Simulation summary

According to PBE+D3, Ba2BiInS5 [Cmc2_1] has an a-axis length of 4.160 Å, a b-axis length of 18.237 Å and a length of lattice vector c of 12.724 Å. In the lab, it shows a = 4.253, b = 18.252, c = 12.685 Å (293 K, diffraction, on the paper's own axes).
According to vdW-DF-cx, LiCaAlF6 (LiCAF) has a volume of 11.8 Å³ per atom. Measurements on it find a volume of 11.57 Å³/atom (diffraction).
At the PBE level, bismoclite (BiOCl) shows a formation enthalpy of -1.26 eV per atom. In the lab, BiOCl (P4/nmm) shows a formation enthalpy of -369 kJ/mol (tetragonal).
According to SCAN, alpha-MnMoO4 has a formation enthalpy of -2.12 eV per atom. Experimentally, it has a formation enthalpy of -284.8 kcal/mol (298 K, solution calorimetry).